DFT results

Crystal	Symmetry	Case	Theory	Remark	Volume per atom [A^3/atom]	experiment
rubidium iron sulfide RbFe$_{2}$S$_{3}$	#63	+1.6% [100] uniaxial strain	GGA-PBE	-	23	unstrained RbFe2S3 (Cmcm): volume = 23.52 Å³/atom (diffraction)
γ-TiFeH$_{2}$	#65	-	GGA-PBE	doubtful	7	TiFeH2 (P2/m): volume = 7.78 Å³/atom (diffraction)
cadmium zinc telluride CdZnTe$_{2}$	#156	-	DFT-LDA	-	30	-
AlB2As3	P3m1	+0.8% biaxial strain in the (0001) plane	rVV10	-	18	-